DFT results

In the lab, CuAlS2 (I-42d) shows a volume of 18.38 Å³/atom (diffraction).
Task: estimate the r²SCAN result for CuAlS2 [P63/mmc].
Answer: average volume per atom 18.5 A^3/atom

Q: What does MS1 give for Li2Ag2SeS [Pm]?
A: The average volume per atom is 18.8 A^3/atom.

Q: What does r²SCAN give for Cs5HF4 [#12]?
A: The average volume per atom is 27.9 A^3/atom.

Q: What does r²SCAN+SOC give for LiSrP [P4/nmm]?
A: The average volume per atom is 21.8 A^3/atom.

Q: What does HSEsol give for Sr3La3AlGa2Si3 [C2]?
A: The average volume per atom is 27.5 A^3/atom.

Experiment gives AgSbTe2 (P4/mmm) a volume of 27.91 Å³/atom (293 K, diffraction).
Task: estimate the GGA-PBEsol result for AgSbTe2 [Pnma].
Answer: average volume per atom 31.0 A^3/atom

Task: estimate the PET-OMat-S+D3(BJ) (machine-learned potential) result for InGa3Te2Se2 [R3m] (-1% biaxial strain in the (0001) plane).
Answer: average volume per atom 27.9 A^3/atom

Q: What does r²SCAN+D3(BJ) give for BaY [#65]?
A: The average volume per atom is 42.2 A^3/atom.

Q: What does LAK give for TaRuNiZn [#216]?
A: The average volume per atom is 14.4 A^3/atom.

Task: estimate the r²SCAN result for Sc3Y2GaN6 [#187].
Answer: average volume per atom 14.4 A^3/atom

Experimentally, TaRu (P4/mmm) has a volume of 15.96 Å³/atom (diffraction).
Task: estimate the PET-OMat-S (machine-learned potential) result for TaRu [#62].
Answer: average volume per atom 16.2 A^3/atom

Q: What does HSE give for Cu2TlGaSe4 [I-42m]?
A: The average volume per atom is 23.8 A^3/atom.

Q: What does optPBE-vdW give for TiTa2AlC2 [#194]?
A: The average volume per atom is 13.2 A^3/atom.

Task: estimate the GGA-PBEsol result for CsRb3Te2 [#115].
Answer: average volume per atom 51.7 A^3/atom

In the lab, unstrained GdTaO4 (P2/c) shows a volume of 12.61 Å³/atom (diffraction).
Q: What does r²SCAN give for GdTaO4 [#13] (-2% biaxial strain parallel to (001))?
A: The average volume per atom is 12.3 A^3/atom.

When Al4CO4 (Cmc21) is measured, the volume is 12.46 Å³/atom (diffraction).
Task: estimate the r²SCAN+D3(BJ)-ATM result for Al4CO4 [Cmc21].
Answer: average volume per atom 12.3 A^3/atom